Calculations on Mg2La3YO8 (Amm2) with DD-RSH-CAM yield a calculated direct band gap of 5.171 eV.

With GW (G₀W₀@HSE06), we obtain for C2Cl4N3P (Cmcm) (at 4 GPa) a calculated direct band gap of 5.948 eV.

With DSH, we obtain for Tl2SeCl4Br2 (I4/mmm, #139) a calculated direct band gap of 3.921 eV.

With DFT-HSE06, we obtain for SnPb3Se4 (C2/m, #12) (at p = 1 GPa) a calculated direct band gap of 0.404 eV.

Calculations on Ag3PSe4 (Pmn21, #31) (+1.6% (100) biaxial strain) with PBEsol0 yield a calculated direct band gap of 2.056 eV.

Experimentally, unstrained BaCu2S2 (α, Pnma) has a band gap of 2.3 eV. Calculations on BaCu2S2 (I4/mmm) (+1.5% uniaxial strain along [110]) with GW (G₀W₀@PBE) yield a calculated direct band gap of 0.895 eV.

Calculations on MgZn3STe3 (Amm2) (+2% uniaxial strain along [100]) with TASK yield a calculated direct band gap of 1.780 eV.

Calculations on TiGeO4 (I-4, #82) (+0.75% (001) biaxial strain) with DD-RSH-CAM yield a calculated direct band gap of 9.419 eV.

Calculations on K6OSe2 (P-3m1) (+4.5% shear strain between [1-100] and [0001]) with DFT-HSE06 yield a calculated direct band gap of 2.681 eV, a median energy of optical transitions of 6.651 eV, a strain energy of 2.300 meV atom⁻¹ and a shearing stress (τ) of 0.545 GPa.

With DFT-r2SCAN, we obtain for AlGa4PN6 (R3, #146) a calculated direct band gap of 2.142 eV.

Calculations on Sn3TiS7Se (R3m, #160) with B1WC yield a calculated direct band gap of 1.425 eV.

Calculations on InSc2SbO6 (R3, #146) with DFT-HSE06 yield a calculated direct band gap of 3.162 eV and a harmonic mean of the directional hole effective masses of 2.289 m_0.

In experiments on Sb2S2Se (alloy, Pnma), the band gap is 1.42 eV (film, optical transmission). Calculations on Sb2S2Se (R3m, #160) with HSE06+D3(BJ) yield a calculated direct band gap of 0.511 eV and a harmonic mean of the directional hole effective masses of 0.338 m_0.

Calculations on C4H6N4O3Se2 (P-1) with HISS yield a calculated direct band gap of 4.625 eV.

Calculations on RuO4 (C2/c) (+1% biaxial strain in the (001) plane) with GW (G₀W₀@r2SCAN) yield a calculated direct band gap of 4.977 eV.

With DFT-PBEsol, we obtain for SrRbCl3 (R-3, #148) a calculated direct band gap of 5.272 eV.

Calculations on GaYO3 (Pm-3m, #221) (keeping the LaGaO3 lattice) with DD-r2SCANH yield a calculated direct band gap of 5.494 eV.

With r2SCAN+rVV10, we obtain for Sc2Te3 (R-3c, #167) a calculated direct band gap of 0.703 eV.

Calculations on KTlAu2I4 (I222) with DFT-HSE06 yield a calculated direct band gap of 3.533 eV.

Calculations on AlMg2SbN4 (Pmn21, #31) with DD-PBE0 yield a calculated direct band gap of 3.407 eV.

Calculations on CsLi2Cl3 (P-4m2) (on the lattice of CsLi2Br3) with r2SCAN+SOC yield a calculated direct band gap of 5.544 eV.

Experimentally, unstrained GaCuO2 (Pna21) has a band gap of 1.47 eV (powder, diffuse reflectance absorption edge). Calculations on β-GaCuO2 (under uniaxial strain of -2.4% in the [001] direction) with DFT-HSE06 yield a calculated direct band gap of 1.339 eV and a median energy of optical transitions of 7.134 eV.

Calculations on CTe2 (Pbcn) (-1.6% biaxial strain in the (001) plane) with HSEsol yield a calculated direct band gap of 1.423 eV and a harmonic mean of the directional hole effective masses of 0.429 m_0.

When unstrained SnHgCu2Se4 (tetragonal, I-42m) is measured, the band gap is 0.17 eV. With DFT-HSE06, we obtain for stannite SnHgCu2Se4 (-1% (001) biaxial strain) a calculated direct band gap of 0.329 eV.